Computed values

Ga2S2Te (space group I41md), at 2 GPa / TPSS / calculated band gap E_g: 1.95 eV
Mg2Zn4SSe5 (space group P3m1) / MACE-MPA-0+D3(BJ) (machine-learned potential) / lowest ω_opt(Γ) (< 0 if imaginary): 29.31 cm⁻¹
HfWO4 (space group P4/mmm) / PBE / DOS within ~0.2 eV of E_F: 0.781 states/eV per atom / modulus of rigidity (Hill average): 110.8 GPa / VRH-averaged elastic modulus E: 293.0 GPa / Poisson's ratio (Hill): 0.322 / aggregate compressional wave velocity V_P: 6.119 km/s / polycrystalline transverse sound velocity: 3.137 km/s
MoOsSe2Te2 (space group P2/m) / LDA (remark: doubtful: it includes the strain energy of another functional's geometry) / formation energy from the elements: -0.10 eV/atom
TiMoN2 (space group P-6m2) / r²SCAN / density: 6.260 g cm⁻³ / nearest-neighbor distance averaged over all atoms: 2.027 angstrom / cell parameter a: 3.511 angstrom / c-axis lattice parameter: 4.269 angstrom / mean bond length between the Ti site and its 5 nearest neighbours: 2.070 angstrom
ordered CuCd0.5Zn0.5O2 (space group Pm) / PBEsol / V/N: 12.5 A^3/atom
GeSi5 (space group P-6m2) / HSE06 / calculated direct gap E_g,dir: 1.511 eV
TaV3O8 (space group Pmmm), lattice parameters set to TaNb3O8 values / PBE / calculated band gap E_g: 0.00 eV
ordered HgS0.25Se0.75 (space group Pm) / SevenNet-0 (machine-learned potential) / modulus of rigidity (Hill average): 9.08 GPa / VRH-averaged elastic modulus E: 25.46 GPa
SnO2 (space group P42/nmc) / GW (G₀W₀@LDA) / calculated band gap E_g: 2.01 eV; vs expt.: SnO2 (P42/mnm): optical gap 3.63 eV (powder, diffuse reflectance)
Mn2Fe2PdNi3 (space group P4mm), -0.75% uniaxial strain along [001] / PBEsol / cell parameter a: 2.641 angstrom / c-axis lattice parameter: 13.62 angstrom / density: 8.815 g cm⁻³ / nearest-neighbor distance averaged over all atoms: 2.496 angstrom / distance from iron to the closest atom in its first coordination shell: 2.462 angstrom / maximum distance from Fe to its first-shell neighbors: 2.641 angstrom
RuCo3Si4 (space group R3), -1% (0001) biaxial strain / PBE / V/N: 11.4 A^3/atom
ordered Na0.5Li0.5FeP (space group P4mm), +1% (001) biaxial strain / PBEsol / DOS within ~0.2 eV of E_F: 0.435 states/eV per atom / energy relative to the unstrained structure: 1.581 meV atom⁻¹ / ⟨σ_∥⟩ (tension positive): 1.754 GPa
rock-salt YAs / PBE / V/N: 24.7 A^3/atom; vs expt.: volume 24.21 Å³/atom (diffraction)
HfTi2Ta3N6 (space group Pmm2) / AM05 / DOS within ~0.4 eV of E_F: 0.416 states/eV per atom
Ir2Co3 (space group Immm), -0.75% (001) biaxial strain / r²SCAN / DOS within ~0.2 eV of E_F: 1.055 states/eV per atom / spin polarisation of the electronic states near the Fermi level: -35.27 % / highest spin moment of any atom: 1.980 μB